crystal; space group; case; expt.; functional; remark; result
Co7Hf4Ge6; Im-3m; -; -; DFT-PBE; doubtful: it includes the strain energy of another functional's geometry; E_f -0.58 eV atom⁻¹
Ru12Mo3W; Pmm2; [001] axis strained uniaxially by -3%; -; PET-OMat-S (machine-learned potential); -; "E_strained − E_unstrained 11.69 meV atom⁻¹; uniaxial stress σ (positive in tension) -10.01 GPa"
Ga2InAs2Sb; Imm2; (001) in-plane biaxial strain of +2%; -; PET-OMat-S (machine-learned potential); -; "E_strained − E_unstrained 5.063 meV atom⁻¹; average in-plane stress (σxx + σyy)/2 (tensile > 0) 1.455 GPa"
Mn13Er4B4; Cmmm; -; -; DFT-PBE; -; mean atomic volume 14.8 Å³/atom
ScLaO3; R-3c; under 2 GPa; ScLaO3 (Pnma) at ambient pressure: volume = 13.31 Å³/atom (diffraction); PET-OMAD-S (machine-learned potential); -; mean atomic volume 13.2 Å³/atom
FePS3; C2/m; -; highest zone-centre phonon = 579 cm⁻¹ (single crystal, 295 K, Raman); rVV10; without LO-TO splitting; top zone-centre optical mode 526 cm-1
RuTaCN; P63mc; -; -; DFT-r2SCAN; -; "ρ 10.17 g/cc; average nearest-neighbor distance 2.023 Å; length of lattice vector a 3.167 Å; c lattice constant 11.58 Å; average of the 6 shortest interatomic distances from the Ta site 2.229 Å"
NbTa2HfO8; Imm2; (100) in-plane biaxial strain of +1.6%, no out-of-plane cell relaxation; -; MACE-MPA-0 (machine-learned potential); -; "E_strained − E_unstrained 10.88 meV atom⁻¹; average in-plane stress (σxx + σyy)/2 (tensile > 0) 8.532 GPa"
Pd9PtFeMn; P3m1; -; -; MACE-MPA-0 (machine-learned potential); -; lowest ω_opt(Γ) (< 0 if imaginary) 68.73 cm-1
SrBiO2I; Cmcm; -0.5% uniaxial strain along [100]; -; DFT-PBEsol; -; effective mass of electrons 0.53 m₀
In3BiO6; R3; -; -; DFT-PBEsol; -; effective mass of electrons 0.78 m₀
cubic SnCsBr3; -; -; -; DFT-HSE06; -; calculated energy band gap 1.25 eV
Ir2PtNiSi4; Pm; +3% uniaxial strain along [001]; -; DFT-PBE; -; "d_max from Pt to its first coordination shell 3.031 Å; average transverse strain -0.996 %"
VS2; Pa-3; -; -; AM05; -; magnetization M 0.46 μB per atom
1T-PtTe2; -; -; -; DFT (LDA); -; "density of states N(E) averaged over approximately EF ± 0.2 eV 0.414 states/eV per atom; Fermi velocity averaged over the Fermi surface 5.952 10⁵ m/s"
Mg2TlInH6; P4/mmm; +3.6% biaxial strain in the (100) plane, other dimensions held; -; DFT-PBE; -; effective mass of electrons 0.25 m₀